{"formula": "In₂AlNSb₂", "sg": "I4̄m2, #119", "xc": "PET-OMAD-S (machine-learned potential)", "formation enthalpy [eV/atom]": 0.1}
{"formula": "CO₂", "sg": "P6₂22, #180", "xc": "r2SCAN", "formation enthalpy [eV/atom]": -0.7}
{"formula": "In₅PAs₄", "sg": "R3m, #160", "case": "(112̄0) face, 4.3 Å thick layer", "xc": "SevenNet-l3i5 (machine-learned potential)", "specific surface energy [J/m2]": 0.4}
{"formula": "CdZnSeTe", "sg": "R3m", "case": "(11-20) surface, 4.3 Å film", "xc": "PBEsol", "E_vac − E_VBM [eV]": 5.6}
{"formula": "InGaO₃", "sg": "Cm, #8", "case": "mercury at the indium position (6-fold site), 1 out of 6", "xc": "PBEsol", "energy of substitution [eV]": 4.6}
{"formula": "La₂Co₃", "sg": "Cmce, #64", "measured": "ordered moment 0.35 μB (powder, for Co, neutron diffraction)", "xc": "PBE", "D(E) averaged from about 0.4 eV below to about 0.4 eV above E_F [states/eV per atom]": 1.077, "spin polarization around the Fermi energy [%]": -32.04, "largest local magnetic moment (spin contribution) [μB]": 0.775}
{"formula": "Ga₂TeSe", "sg": "P3̄m1, #164", "case": "two-dimensional crystal, 2 monolayers", "xc": "r2SCAN+D3(BJ)", "CBM depth below vacuum [eV]": 4.1}
{"formula": "MgAg₂La", "sg": "Fm3̄m, #225", "case": "(110) face, 5.0 Å thick layer", "xc": "PBEsol", "nearest-neighbor distance averaged over all atoms [Å]": 2.875, "vertical distance between the film's topmost and bottommost nuclei [Å]": 2.844, "minimum nearest-neighbour distance [Å]": 2.852}
{"formula": "K₂MgCl₄", "sg": "I4/mmm, #139", "case": "(100) face, 9.8 Å thick layer", "xc": "PBEsol", "theoretical band-gap energy [eV]": 4.5}
{"formula": "bcc W", "case": "substitutional zinc, 1 out of 32", "xc": "PBEsol", "a-axis length [Å]": 3.150, "⟨d⟩ from the doped site to its 8 NNs [Å]": 2.750, "change in cell volume per atom [%]": -0.345}
{"formula": "TiCuAl₂", "sg": "Pmn2₁, #31", "case": "(100) face, 6.2 Å thick layer", "xc": "LDA", "WF [eV]": 4.6}
{"formula": "NaInSe₂", "sg": "R3̄m, #166", "xc": "HSEsol", "theoretical largest gap near E_F [eV]": 1.819, "theoretical electronic gap between occupied and empty levels [eV]": 1.819}